compound, symmetry, case, method, remark, result, experimental value
orthorhombic MoW₂C, Cmcm, -, SG4, -, density of states within about 0.2 eV of the Fermi level 0.547 states/eV per atom, -
Ta2TiGe3C6, P3m1, on the lattice of Ta2TiSi3C6, PBEsol+DMFT, -, largest lasting moment of a d shell in the paramagnet 0.079 μB; largest instantaneous moment of a d shell 1.466 μB; mass enhancement of the quasiparticles 1.017, -
tetragonal Mn₂NiIn₃, P4/mmm, -, MACE-MPA-0 (machine-learned potential), -, volume 17.2 Å³/atom, -
TiMnPdCd, Pmmm, "+1.5% biaxial strain in the (010) plane, other dimensions held", PBEsol+DMFT, -, largest lasting moment of a d shell in the paramagnet 2.196 μB; largest instantaneous moment of a d shell 2.838 μB, -
Ba2TlVO6, R-3, on the lattice of Ba2TlNbO6, PET-OMAD-S (machine-learned potential), -, shear modulus (Hill average) 34.20 GPa; Young's modulus (Hill average) 91.00 GPa; elastic constant C11 131.1 GPa; elastic constant C12 74.37 GPa; elastic constant C13 59.08 GPa; elastic constant C33 158.8 GPa, -
C26H34N4, P-1, -, HSE06+D3, -, theoretical smallest direct gap 2.473 eV; hole mass (harmonic mean over directions) 1.810 m_e, -
tetragonal YNbSe₄, I4₁/a, under an applied pressure of 2 GPa, HSE12s, -, theoretical band gap 1.06 eV, -
orthorhombic Sr₂CaMgCl₈, Cmmm, under biaxial strain of -1% in the (100) plane, hybrid DFT (HSE06), -, theoretical band gap 6.20 eV, -
CaGeO₃ wollastonite, -, under biaxial strain of +0.8% in the (001) plane, DFT (r2SCAN), -, lattice constant a 7.378 Å; lattice constant b 7.619 Å; lattice constant c 8.106 Å; density 3.629 g/cm³; mean distance to the nearest neighbour 1.859 Å; shortest distance from Ge to its first shell of neighbours 1.711 Å, "CaGeO3 (P-1): a = 7.269, b = 7.526, c = 8.094 Å (single crystal, single-crystal X-ray diffraction, on the paper's own axes); unstrained CaGeO3 (wollastonite type, P-1): density 3.75 g/cm³"
tetragonal BaCaBiF, P4/nmm, -, DFT-PBEsol, -, energy of formation -1.98 eV/atom, -
cubic V₂CrFe, Fm3̄m, at the lattice parameters of V₂MoFe, BLYP, -, net moment 0.00 μB/atom, -
LiNbO3-type ZnGeO₃, R3c, under biaxial strain of -0.8% in the (112̄0) plane, DFT-PBEsol, -, onset of strong absorption (10 per μm) 3.557 eV; reflectance at 589 nm 15.56 %; refractive index at 589 nm 2.303; extinction coefficient at 589 nm 0.017; refractive index at 193 nm 2.296; extinction coefficient at 193 nm 0.680, -
MgAl2O4 spinel, Fd-3m, -1.5% uniaxial strain along [111], r2SCAN-L, -, theoretical band gap 5.82 eV, -
NbRhCu2Ni2, Imm2, -, DFT (r2SCAN), -, density of states within about 0.2 eV of the Fermi level 0.664 states/eV per atom; shear modulus (Hill average) 101.5 GPa; Young's modulus (Hill average) 264.8 GPa; Poisson's ratio (Hill average) 0.304; longitudinal speed of sound in a polycrystal 6.037 km/s; transverse speed of sound in a polycrystal 3.201 km/s, -
orthorhombic Zn₄SeSTe₂, Aem2, -, PBEsol+D3, doubtful: it includes the strain energy of another functional's geometry, energy of formation -0.43 eV/atom, -
Ba4Sn3Ge9, Cm, -0.8% uniaxial strain along [001], PET-OMat-S (machine-learned potential), -, "energy relative to the unstrained cell 0.350 meV/atom; uniaxial stress, positive in tension -0.504 GPa", -
tetragonal CrPt₅, P4/mmm, under biaxial strain of +1% in the (001) plane, vdW-DF2, doubtful, net moment 0.39 μB/atom, -
trigonal AlInSi₂S₆, P312, -, PBEsol+D3, -, bulk modulus 44 GPa, -
trigonal Ti₃S₄Te₂, P3m1, -, r2SCAN+D3(BJ), -, density of states within about 0.2 eV of the Fermi level 0.358 states/eV per atom, -
tetragonal LaAu₆Si₂, P4/mmm, under biaxial strain of -1.6% in the (001) plane, r2SCAN+rVV10, doubtful, energy relative to the unstrained cell 0.642 meV/atom, -
tetragonal Al₃Mo₂Cu, P4/mmm, -, DFT (LDA), -, density of states within about 0.2 eV of the Fermi level 0.544 states/eV per atom, -
ZrRuSi, Pnma, -2.4% uniaxial strain along [001], SevenNet-0 (machine-learned potential), -, "energy relative to the unstrained cell 2.491 meV/atom; uniaxial stress, positive in tension -1.978 GPa", -
CdN4H8Cl2, C2/m, -, LAK, -, mean electron mass 0.82 m_e, -
orthorhombic CaB₄O₇, Cmcm, under biaxial strain of +1.2% in the (001) plane, SevenNet-0 (machine-learned potential), -, volume 8.6 Å³/atom, -
cubic Nb₄V₄Ru₄Al₃Ga, P4̄3m, -, DFT-PBEsol, -, theoretical band gap 0.00 eV, -
orthorhombic C₁₀H₄F₂O₂S, Pnma, -, PBEsol+D3(BJ), doubtful: it includes the strain energy of another functional's geometry, energy of formation -0.27 eV/atom, -
MoWAl10, P312, -, hybrid DFT (HSE06), -, energy of formation -0.23 eV/atom, -
orthorhombic LaSO, Cmce, under biaxial strain of -3.6% in the (010) plane, PET-OMAD-S (machine-learned potential), -, "energy relative to the unstrained cell 17.03 meV/atom; mean in-plane stress, positive in tension -3.937 GPa", -
trigonal Mg₃Cd₂HgSe₆, P3m1, -, SG4, -, elastic Debye temperature 185.1 K, -
rhombohedral Ca₂SrUO₆, R3̄, -, DFT (r2SCAN), -, energy of formation -3.33 eV/atom, -
Ru4IrNiAl6, P4mm, -, HISS, -, theoretical band gap 0.00 eV, -
Cd3Be2Te5, Imm2, -, DFT (LDA), -, hole mass (harmonic mean over directions) 0.219 m_e, -